crystal & space group & case & expt. & theory & volume [Å³ per atom] \\
\hline
cubic HgAg$_3$ intermetallic & Pm$\bar{3}$m & - & - & PBE & 18.9 \\
orthorhombic Sn$_8$S$_2$Se$_3$Te$_3$ & Pmm2 & under biaxial strain of +2% in the (010) plane & - & PBE & 30.5 \\
monoclinic GeSi$_2$ & C2/m & -1.5% uniaxial strain parallel to [100] & - & PBE & 21.3 \\
orthorhombic TiMoSi$_2$ (titanium molybdenum silicide) & Pmmm & - & - & PET-MAD-S 1.6 (machine-learned potential) & 14.2 \\
tetragonal ZrO$_2$ (zirconia) & P4$_2$/nmc & - & volume = 11.13 Å³/atom (diffraction) & PBE & 11.5 \\
InAl5N6 & Cm & -1.2% biaxial strain in the (100) plane & - & PBEsol & 11.1 \\
ilmenite-type manganese metastannate & - & under an applied pressure of 3 GPa & MnSnO3 (R-3) at ambient pressure: volume = 12.02 Å³/atom (diffraction) & rigid-ion Morse (force field) & 11.9 \\
monoclinic PtLiAu$_2$ intermetallic & P2/m & - & - & MACE-MPA-0 (machine-learned potential) & 16.5 \\
tetragonal Fe$_4$CoPt$_5$ intermetallic & P4/mmm & - & - & EAM (force field) & 12.8 \\
tetragonal K$_4$NaCl$_5$ (potassium sodium chloride) & I4/m & under an applied pressure of 8 GPa & - & r²SCAN & 23.3 \\
rhombohedral Zr$_2$Ti$_3$N$_5$ (zirconium titanium nitride) & R$\bar{3}$m & - & - & PET-OMat-S (machine-learned potential) & 10.6 \\
trigonal TiO$_2$ (titanium dioxide) & P3$_1$21 & under biaxial strain of -1% in the (0001) plane & unstrained TiO2 (P42/mnm): volume = 10.39 Å³/atom (diffraction) & PET-OMAD-S+D3(BJ) (machine-learned potential) & 16.4 \\
orthorhombic IrPS & Pmn2$_1$ & - & - & PET-MAD-S 1.6 (machine-learned potential) & 15.7 \\
hexagonal ScAuGe (scandium gold germanide) & P6$_3$mc & under an applied pressure of 10 GPa & ScAuGe (P63mc) at ambient pressure: volume = 18.34 Å³/atom (diffraction) & PBE & 17.5 \\
rhombohedral GeSi$_7$ & R3 & - & - & PET-OMat-S (machine-learned potential) & 18.8 \\
Si2CGe & R3m & - & - & PBE & 15.4 \\
BiCl & C2/m & - & - & r2SCAN+D3(BJ) & 31.3 \\
Ta2O5 & Pmmn & +0.75% biaxial strain in the (001) plane & unstrained Ta2O5 (Pmmm): volume = 12.73 Å³/atom (diffraction) & PET-OMat-S (machine-learned potential) & 14.3 \\
Pd6GeSi2 & P-6 & at 9 GPa & - & SevenNet-0 (machine-learned potential) & 14.2 \\
monoclinic LuAlO$_3$ (LuAP) & C2/m & - & - & PBE & 11.7 \\
trigonal Ga$_2$NP & P3m1 & +1.2% uniaxial strain parallel to [0001] & - & PBEsol & 15.6 \\
nitratine (sodium nitrate) & R$\bar{3}$c & under biaxial strain of -2.4% in the (0001) plane & unstrained NaNO3 (R-3c): volume = 12.69 Å³/atom (diffraction) & PBEsol & 12.2 \\
rhombohedral Sc$_5$Al$_2$N$_7$ (scandium aluminum nitride) & R$\bar{3}$m & +1.5% uniaxial strain parallel to [11$\bar{2}$0] & - & PET-OMAD-S+D3(BJ) (machine-learned potential) & 10.2 \\
trigonal In$_5$GaN$_6$ (indium gallium nitride) & P31m & - & - & PET-OMAD-S (machine-learned potential) & 14.8 \\